Calculated properties

BaSrZrSnO₆ (#82)
functional: r2SCAN
electron band mass: 0.51 m₀

TiSiO4 (Cmmm), (010) surface, 12.7 Å film
functional: PBE
specific surface energy: 0.8 J m-2

Au₂ZnSiO₄ (#164), N_O (3-fold site), N doping level: 6.25%
functional: PBE+D3(BJ)
remark: doubtful
electronic DOS in a window of about ±0.4 eV centered on the Fermi energy: 0.422 states/eV per atom

TaNbAl₆ (#12)
functional: SevenNet-0 (machine-learned potential)
G_Hill: 26.92 GPa
VRH-averaged elastic modulus E: 75.45 GPa
Voigt-Reuss-Hill Poisson ratio ν_VRH: 0.402

CaZrSi₂ (#38), (010) surface plane, 4.1 Å thin film
functional: r2SCAN
remark: doubtful
total DOS at the Fermi energy: 0.891 states/eV per atom

galena (PbS) (Fm-3m), (001) surface, 15.1 Å film
functional: HSE06@PBE
VBM depth below vacuum: 4.7 eV
experiment: PbS (Fm-3m): ionisation energy = 5 eV (photoemission threshold)

SnGeSe₂ (#26), atomically thin sheet, 4L
functional: HSE06@PBE
remark: doubtful: the step to a band edge, which was taken from another method's bands, may not hold here
theoretical Eg (direct): 0.713 eV

TiRuNiAl (#99), (110) surface plane, 8.7 Å thin film
functional: PBEsol
remark: doubtful: it includes the strain energy of another functional's geometry
specific surface energy: 2.1 J m-2

BN (boron nitride) (#187), atomically thin sheet, thickness 1 layer
functional: rev-vdW-DF2
E_vac − E_CBM: 1.6 eV
experiment: BN (cubic, F-43m): electron affinity = -0.3 eV

NaCO₂ (#14), (001) surface plane, 15.6 Å thin film
functional: r²SCAN+rVV10
theoretical band gap Eg: 0.0 eV

Ge₃Bi₃Sb₂AsSe₁₂, atomically thin sheet
functional: SevenNet-l3i5+D3(BJ) (machine-learned potential)
remark: doubtful: the cell and its end members may not have kept one structure
enthalpy of mixing from the two-dimensional end members GeBiSbSe₄ and GeBiAsSe₄ of the same structure type: -4.333 meV/atom

rock-salt manganese(II) oxide (#225), Au_Mn, substitution level 1/16
functional: PBE
remark: not the ground state
unit cell dimension a: 4.499 angstrom
mean dopant–neighbour distance over the 6 closest atoms: 2.625 angstrom
change in average atomic volume: 3.789 %

FeCo (#65)
functional: PBE
theoretical band gap Eg: 0.0 eV
experiment: FeCo (phase not stated): band gap = 0 eV (metallic, no gap)

SnGeSSe (Pmc21), sheet, 1 layer
functional: PBE
remark: doubtful
VBM depth below vacuum: 4.9 eV

rhombohedral lanthanum aluminate, Sc_Al, substitution level 1/8
functional: SCAN
remark: doubtful: it includes the strain energy of another functional's geometry
substitutional energy: -0.4 eV

zinc-blende CdTe (F-43m)
functional: PBEsol+D3(BJ)
mean atomic volume: 33 Å³ per atom
experiment: volume = 34.01 Å³/atom (diffraction)